Calculated properties

The (312) facet of orthorhombic BiAc2O2 (Cmce, #64) was studied in r²SCAN, where its ionization potential equals 3.0 eV. monoclinic RhMoSi2 (P2_1, #4) was studied in r²SCAN, where its formation energy equals -0.5 eV per atom. tetragonal SnTiO4 (I4_1md, #109) was studied in r²SCAN, where its bulk modulus equals 219 GPa. Within r²SCAN, kagome Sn2Fe3 (R-3m, #166) is found to have a net magnetic moment of 1.5 μB per atom. In experiments on Sn2Fe3 (R-3m), the net moment is 1.18 μB/atom (roughly, at 5 K).